First-principles data

formula; system; method; remark; result; experiment
wurtzite ZnO with Be on 25% of the cation sites; (0001) film at +3% biaxial strain, one quasi-random Zn36Be12O48 cell; HSE06 on r2SCAN+rVV10 geometries; this method missed its lab check; calculated band gap (counting any defect levels) 3.4 eV; -
polar orthorhombic (Pca21) HfO2 with Ba on 3.12% of the cation sites and compensating vacancies on 1.56% of the O sites; clamped to the polar phase's (111) plane at -3% biaxial strain, in its own lowest orientation, one quasi-random Hf31BaO63 cell; DFT (LDA); not checked against measurements; calculated band gap (counting any defect levels) 3.8 eV; -
columnar-ordered B-substituted wurtzite AlN (B on 8.33% of cation sites, filled columns parallel to the c axis); no external stress, supercell composition Al₄₄B₄N₄₈; HSE06 on r2SCAN+rVV10 geometries; this method missed its lab check; calculated band gap (counting any defect levels) 5.8 eV; -
rutile TiO2 with 2 Ga for Ti and 1 O vacancy in 24 formula units; lowest arrangement found, stress-free, space group Amm2; r2SCAN+rVV10; not checked against measurements; calculated band gap 2.3 eV; -
antipolar orthorhombic (Pbca) ZrO2 with Ti on 18.8% of the cation sites; stress-free, one quasi-random Zr26Ti6O64 cell; DFT (r2SCAN); not checked against measurements; calculated band gap (counting any defect levels) 3.0 eV; -
antipolar Pbca phase of Hf₀.₅Zr₀.₅O₂ with Ca substituted on 3.12% of the cation sites and 1.56% of the O sites vacant for charge compensation; polar-phase (111) in-plane lattice, ε_∥ = +2%, this phase in its lowest-energy epitaxial orientation, single quasirandom Zr₁₆Hf₁₅CaO₆₃ supercell; HSE06 on r2SCAN+rVV10 geometries; not checked against measurements; calculated band gap (counting any defect levels) 5.4 eV; -
layered hexagonal phase of GaN with an yttrium cation fraction of 33.3%, constrained to stay flat; on a wurtzite-phase (0001) template at -3% epitaxial strain, single quasirandom Ga₃₂Y₁₆N₄₈ supercell; HSE06 on r2SCAN+rVV10 geometries; this method missed its lab check; calculated band gap (counting any defect levels) 2.3 eV; -
Ruddlesden-Popper-type Sr₂ZrO₄; (001) thin film, -2% biaxial epitaxial strain, Pbca symmetry; DD-PBE0 on r2SCAN+rVV10 geometries; not checked against measurements; calculated band gap 6.1 eV; -
zinc blende GaN; stress-free; DFT (r2SCAN); the same calculation in HSE06 missed its lab check; calculated band gap 2.2 eV; -
Pca2_1 Hf₀.₅Zr₀.₅O₂:Ge with 3.12% Ge on the cation sublattice and 3.12% uncompensated O vacancies on the O sublattice; fully relaxed, single Zr₁₆Hf₁₅GeO₆₂ SQS; DFT (r2SCAN); not checked against measurements; calculated band gap (counting any defect levels) 2.2 eV; -
polar orthorhombic (Pca21) HfO₂ with 50% Zr on the cation sites, the dopants filling adjacent cation planes in turn, normal to the a axis; tetragonal-phase-mediated homogeneous ferroelectric switching, Hf₁₆Zr₁₆O₆₄ supercell, zero external stress; HSE06 on r2SCAN+rVV10 geometries; -; calculated band gap (at the transition state) 5.9 eV; -
wurtzite GaN with Li on 4.17% of the cation sites and Nb on 4.17% of the cation sites; stress-free, one quasi-random Ga44Li2Nb2N48 cell; DFT (LDA); the same calculation in HSE06 missed its lab check; calculated band gap (counting any defect levels) 1.9 eV; -
5L-MoS₂ (AbA BcB CaC AbA BcB); stacking written from the bottom layer up, anion sites capitalized; optB86b-vdW; not checked against measurements; calculated band gap 0.9 eV; -
perovskite cadmium metastannate; -; DD-PBE0 on r2SCAN+rVV10 geometries; -; calculated band gap 2.8 eV; band gap = 3.0 eV (powder)
rutile TiO2 with 1 Ge for Ti in 8 formula units; (110) film clamped to the lattice of SnO2, space group P1; r2SCAN+rVV10; "not checked against measurements; for one orientation of the dopants"; calculated band gap 2.2 eV; -
bulk wurtzite Al0.67Sc0.33N; ordered alloy with zigzag chains of the rarer cation, stress-free; HSE06 on r2SCAN+rVV10 geometries; not checked against measurements; calculated band gap 4.2 eV; -
wurtzite AlN with 16.7% Lu on the cation sublattice; zero stress, single Al₄₀Lu₈N₄₈ SQS, lowest-energy unconstrained switching path found, 48 f.u. reversed; HSE06 on r2SCAN+rVV10 geometries; -; calculated band gap (at the transition state) 4.3 eV; -
HfO₂ + 6.25 at.% Ce (cation basis), orthorhombic Pbca, antipolar; polar-phase (001) in-plane lattice, ε_∥ = -1%, this phase in its lowest-energy epitaxial orientation, single quasirandom Hf₃₀Ce₂O₆₄ supercell; HSE06 on r2SCAN+rVV10 geometries; not checked against measurements; calculated band gap (counting any defect levels) 4.2 eV; -
wurtzite Al0.75Sc0.25N with La on 16.7% of the cation sites; (0001) film at +2% biaxial strain, one quasi-random Al28Sc12La8N48 cell; DFT (r2SCAN); the same calculation in HSE06 missed its lab check; calculated band gap (counting any defect levels) 2.5 eV; -
Hf₀.₂₅Zr₀.₇₅O₂, polar orthorhombic Pca21 structure, O sublattice 3.12% vacant with no charge compensation; fully relaxed, single Zr₂₄Hf₈O₆₂ SQS; HSE06 on r2SCAN+rVV10 geometries; not checked against measurements; calculated band gap (counting any defect levels) 2.2 eV; -
antipolar Pbca phase of ZrO₂ with Ba substituted on 3.12% of the cation sites and 1.56% of the O sites vacant for charge compensation; polar-phase (111) in-plane lattice, ε_∥ = -2%, this phase in its lowest-energy epitaxial orientation, single quasirandom Zr₃₁BaO₆₃ supercell; HSE06 on r2SCAN+rVV10 geometries; not checked against measurements; calculated band gap (counting any defect levels) 5.3 eV; -
non-polar orthorhombic (Pbcn) HfO2 with Se on 6.25% of the anion sites; no external stress, supercell composition Hf₃₂O₆₀Se₄; DFT-PBEsol; not checked against measurements; calculated band gap (counting any defect levels) 2.9 eV; -
Ce-doped monoclinic HfO₂ (P21/c) with 12.5% of cation sites substituted; polar-phase (111) in-plane lattice, ε_∥ = +2%, this phase in its lowest-energy epitaxial orientation, single quasirandom Hf₂₈Ce₄O₆₄ supercell; HSE06 on r2SCAN+rVV10 geometries; not checked against measurements; calculated band gap (counting any defect levels) 4.1 eV; -
wurtzite AlN with 16.7% Y on the cation sublattice; (0001) film, in-plane biaxial strain 0%, a single quasi-random Al₄₀Y₈N₄₈ configuration; HSE06 on r2SCAN+rVV10 geometries; this method missed its lab check; calculated band gap (counting any defect levels) 4.7 eV; -
tetragonal P42/nmc Hf₀.₅Zr₀.₅O₂ with In and Nb substituting 12.5% and 12.5% of the cations, respectively; fully relaxed, single Hf₁₂Zr₁₂In₄Nb₄O₆₄ SQS; r2SCAN+rVV10; not checked against measurements; calculated band gap (counting any defect levels) 3.7 eV; -
Pca2₁ Hf₀.₅Zr₀.₅O₂ with 12.5% Ti on the cation sites; (111) film, in-plane biaxial strain 0%, a single quasi-random Hf₁₄Zr₁₄Ti₄O₆₄ configuration; DFT-PBEsol; not checked against measurements; calculated band gap (counting any defect levels) 3.0 eV; -
(314̄0)-oriented 180° domain wall in BeO with the wurtzite structure; IDB* inversion domain boundary, kinks every 3½ unit cells, wall step by motion of these kinks, biaxial strain of +2% normal to the c axis; HSE06 on r2SCAN+rVV10 geometries; "not checked against measurements; small changes of the gap are unreliable"; "calculated band gap (of a single domain, on the supercell's k-mesh) 9.2 eV; calculated band gap (with the walls, on the supercell's k-mesh) 9.1 eV; valence band edge relative to a single domain's 0.06 eV; conduction band edge relative to a single domain's -0.03 eV"; -
polar orthorhombic (Pca21) ZrO2 with Ce on 6.25% of the cation sites; (001) film at -3% biaxial strain, one quasi-random Zr30Ce2O64 cell, uniform polarization reversal through the tetragonal structure; HSE06 on r2SCAN+rVV10 geometries; -; calculated band gap (at the transition state) 4.2 eV; -
layered hexagonal phase of ZnO with a magnesium cation fraction of 33.3%, constrained to stay flat; on a wurtzite-phase (0001) template at +2% epitaxial strain, single quasirandom Zn₃₂Mg₁₆O₄₈ supercell; DFT (r2SCAN); the same calculation in HSE06 missed its lab check; calculated band gap (counting any defect levels) 2.4 eV; -
Si-doped monoclinic ZrO₂ (P21/c) with 18.8% of cation sites substituted; fully relaxed, single Zr₂₆Si₆O₆₄ SQS; r2SCAN+rVV10; "not checked against measurements; the monoclinic phase is strongly distorted; a more distorted form of the stress-free monoclinic phase is lower"; calculated band gap (counting any defect levels) 3.8 eV; -
Hf₀.₅Zr₀.₅O₂ (polar orthorhombic Pca2₁) doped with Gd on 6.25% of the cation sublattice and charge-balanced by vacancies on 1.56% of O sites; polar-phase (001) in-plane lattice, ε_∥ = -1%, this phase in its lowest-energy epitaxial orientation, single quasirandom Hf₁₅Zr₁₅Gd₂O₆₃ supercell; DFT (LDA); "not checked against measurements; 4f levels left out"; calculated band gap (counting any defect levels) 3.3 eV; -
tetragonal (P42/nmc) ZrO2 with Si on 6.25% of the cation sites; clamped to the polar phase's (001) plane at +1% biaxial strain, in its own lowest orientation, one quasi-random Zr30Si2O64 cell; DFT (r2SCAN); "not checked against measurements; the tetragonal cell is distorted, and is tetragonal only on average"; calculated band gap (counting any defect levels) 4.6 eV; -